crystal	symmetry	case	measured	functional	result
MgAl₄	P1̄, no. 2	lead at the magnesium position, substitution level 1/7	-	GGA-PBEsol	lattice parameter a 2.904 angstrom; b 5.057 angstrom; c-axis length 6.530 angstrom; average distance from the impurity site to the 12 nearest atoms 3.024 angstrom; volumetric strain based on volume per atom 1.639 %
BiSb5Se3Te6	P1	Zn substituting for Sb (site 5 of 5), 1 in 10	-	r2SCAN+rVV10	lattice parameter a 4.200 angstrom; b 11.06 angstrom; c-axis length 11.19 angstrom; average distance from the impurity site to the 6 nearest atoms 2.935 angstrom; volumetric strain based on volume per atom -1.672 %
pyrargyrite Ag3SbS3	R3c	-	a = 11.052, c = 8.718 Å (pyrargyrite, 299 K, X-ray diffraction)	GGA-PBEsol	lattice parameter a 10.64 angstrom; c-axis length 9.119 angstrom
ordered W₀.₅Mo₀.₅S₂	Pm, no. 6	-	-	PBE+D3(BJ)	lattice parameter a 5.467 angstrom; b 3.156 angstrom; c-axis length 6.288 angstrom; volumetric mass density 6.524 g/cm^3; mean NN distance 2.402 angstrom; β angle of the conventional unit cell 106.8 degrees
Cr₂Al	-	slab cut parallel to the (110) plane, thickness ≈ 8 Å	-	GGA-PBEsol	lattice parameter a 4.131 angstrom; b 8.574 angstrom; mean NN distance 2.332 angstrom; thickness between the outermost atoms 6.638 angstrom
NiAs-type NiBi	-	-	a = 4.078, c = 5.371 Å (NiAs type)	GGA-PBEsol	lattice parameter a 4.105 angstrom; c-axis length 5.168 angstrom; volumetric mass density 11.79 g/cm^3; mean NN distance 2.642 angstrom; separation of the closest pair of atoms 2.584 angstrom
ordered In₀.₂₅Ga₀.₂₅Al₀.₅N	I4̄, no. 82	-	-	GGA-PBEsol	lattice parameter a 4.564 angstrom; c-axis length 9.056 angstrom; volumetric mass density 5.186 g/cm^3; mean NN distance 1.934 angstrom; separation of the closest pair of atoms 1.892 angstrom
SnSSe	P2/m	P substituting for Se, 1 in 8	-	r2SCAN+D3(BJ)	lattice parameter a 5.956 angstrom; b 3.764 angstrom; c-axis length 6.503 angstrom; average distance from the impurity site to the 3 nearest atoms 2.583 angstrom; volumetric strain based on volume per atom -1.659 %
Hf₂CO	R3̄m, no. 166	sulfur at the carbon position, 14.3% S substitution	-	GGA-PBEsol	lattice parameter a 3.276 angstrom; c-axis length 15.88 angstrom; average distance from the impurity site to the 6 nearest atoms 2.417 angstrom; volumetric strain based on volume per atom 2.732 %
Na₁₄Mn₂O₉	P3̄, no. 147	-	a = 6.669, c = 9.353 Å (diffraction)	GGA-PBEsol	lattice parameter a 6.644 angstrom; c-axis length 9.289 angstrom
TiTa₃Al₂C₂	P3m1, no. 156	-	-	r2SCAN meta-GGA	lattice parameter a 3.068 angstrom; c-axis length 13.90 angstrom
ordered ZrTa₀.₅Nb₀.₅N₂	Pmm2, no. 25	titanium at the niobium position, substitution level 1/4	-	r2SCAN meta-GGA	lattice parameter a 3.066 angstrom; b 5.504 angstrom; c-axis length 5.329 angstrom; average distance from the impurity site to the 6 nearest atoms 2.204 angstrom; volumetric strain based on volume per atom -0.508 %
TiCoNiAl	P4mm, no. 99	-	-	GGA-PBEsol	lattice parameter a 2.919 angstrom; c-axis length 5.757 angstrom; volumetric mass density 6.516 g/cm^3; mean NN distance 2.488 angstrom; separation of the closest pair of atoms 2.471 angstrom
θ-Al₂Cu	-	-	a = 6.07, c = 4.87 Å (θ (tetragonal), precipitate in Al alloy matrix)	GGA-PBEsol	lattice parameter a 6.022 angstrom; c-axis length 4.790 angstrom
NiAs-type PtBi	P63/mmc	Sn substituting for Bi, 12.5% Sn	-	GGA-PBEsol	lattice parameter a 4.332 angstrom; c-axis length 5.489 angstrom; average distance from the impurity site to the 6 nearest atoms 2.759 angstrom; volumetric strain based on volume per atom -1.365 %
CoNiC2O6	R-3	Al substituting for Ni, 1 in 4	-	GGA-PBE	lattice parameter a 4.649 angstrom; c-axis length 14.95 angstrom; average distance from the impurity site to the 6 nearest atoms 1.945 angstrom; volumetric strain based on volume per atom -0.561 %